First-principles data

When hexagonal Gd2O3 is calculated with rigid-ion Morse (force field), the mean atomic volume is 15 Å³/atom. As measured, Gd2O3 (Ia-3) has a volume of 15.70 Å³/atom (diffraction). We ran r2SCAN+D3(BJ) on S (P3221) and found that its mean atomic volume is 25 Å³/atom. In experiments on S (Fddd), the volume is 25.76 Å³/atom (298 K, diffraction). We ran DFT-LDA on Pd2Si (P63/mmc) (external pressure of 20 GPa) and found that its mean atomic volume is 13 Å³/atom. When Pd2Si (P-62m) at ambient pressure is measured, the volume is 13.94 Å³/atom (diffraction). When ScPb2TaO6 (Pmm2) is calculated with MACE-MPA-0 (machine-learned potential), the mean atomic volume is 14 Å³/atom. When GeSi2N4 (Cc) (under biaxial strain of -1% in the (001) plane) is calculated with GFN1-xTB (tight binding), the mean atomic volume is 11 Å³/atom. We ran DFT (PBEsol) on Ta2O5 (Cmmm) and found that its mean atomic volume is 14 Å³/atom. In experiments on Ta2O5 (Pmmm), the volume is 12.73 Å³/atom (diffraction). When MgZnGe2O6 (R3) (-0.8% uniaxial strain along [11-20]) is calculated with PBE+D3(BJ), the mean atomic volume is 10 Å³/atom. We ran PET-OMat-S (machine-learned potential) on RhCu2Al6 (C2/m) (+2% uniaxial deformation along [100]) and found that its mean atomic volume is 17 Å³/atom.